Computed values

formula	symmetry	system	theory	computed minimum vertical band gap [eV]	experiment
rhombohedral AlB2N3	#155	-	LDA	0.544	-
tetragonal SrHfO3	#127	+0.75% uniaxial strain parallel to [110]	PBEsol	3.786	SrHfO3 (Pnma): band gap 6.1 eV (film, spectroscopic ellipsometry)
WTe2	-	two-dimensional structure	PBE	1.013	-
Ga3AlN4	P3m1	-	HSE06	3.435	Ga3AlN4 (alloy, P63mc): band gap 3.95 eV (film, 106 nm, 300 K, spectroscopic ellipsometry)
trigonal LiGaS2	#156	-	PBE	0.535	LiGaS2 (orthorhombic Pna21): band gap 4.15 eV (single crystal, optical absorption)
monoclinic ordered Sn0.5Si0.5O2	#3	-	PBE	2.660	-
zinc-blende AlP	F-43m	+0.75% shear strain between [110] and [001]	PBEsol	3.090	unstrained AlP (F-43m): smallest direct gap 3.6 eV (298 K)
orthorhombic SnO	#36	at p = 2 GPa	PBEsol+D3(BJ)	1.319	SnO (P4/nmm) at ambient pressure: smallest direct gap 2.27 eV
monoclinic ZrTiN2O	#9	-1% equibiaxial strain in (001)	HSE06+D3(BJ)-ATM	3.016	-
marcasite FeS2	-	-	GW (G0W0@PBE)	1.321	-
AlIn2N3	Cc	-	PBEsol	0.692	-
orthorhombic PbBr2	#64	+1% equibiaxial strain in (001)	GW (G0W0@LDA)	3.841	unstrained PbBr2 (Pnma): optical gap 3.97 eV (8 K, polarized reflectance)
cubic K2InBO4	#216	-	HSE06@PBE	3.766	-
tetragonal ordered Hf0.5Zr0.5O2	#115	-0.5% uniaxial strain parallel to [001]	LDA	4.177	-
trigonal ordered GaP0.5As0.5	#156	keeping the Al2PAs lattice	GW (G0W0@PBE)	1.488	GaP0.5As0.5 (alloy, F-43m): smallest direct gap 2.04 eV (polycrystal, 1e+17 carriers per cm³, 300 K, electroreflectance)
WZ InP	-	-	PBEsol	0.627	InP (P63mc): band gap 1.42 eV (nanostructure, 300 K, photoluminescence)
TiS2	-	two-dimensional structure, keeping the TiSe2 lattice	rSCAN	0.771	-
Ge3Si3N8	Imm2	-	PBE	2.106	-
rhombohedral LiHP2O6	#155	-	PBE+D3(BJ)	3.275	-
tetragonal Al2InN3	#139	keeping the Sc2InN3 lattice	PBEsol	1.445	-
YInS2Cl2	-	two-dimensional structure	HSE06@PBE	3.994	-
cubic BaTiO3	#221	-	WC	1.854	band gap 3.41 eV (thermal gap from high-temperature equilibrium conductivity (above 600 C), conductivity minimum vs PO2)
hexagonal BiTeCl	#186	+2% equibiaxial strain in (0001)	GW (G0W0@LDA)	1.532	BiTeCl (P63mc): band gap 0.77 eV (an absorption edge that doping may raise slightly, at 5 K, by infrared transmission, on thin flakes)
cubic AlSb	#216	-2% uniaxial strain parallel to [111]	HSE06@PBE	1.880	unstrained AlSb (zincblende, F-43m): smallest direct gap 2.22 eV (298 K, electroreflectance)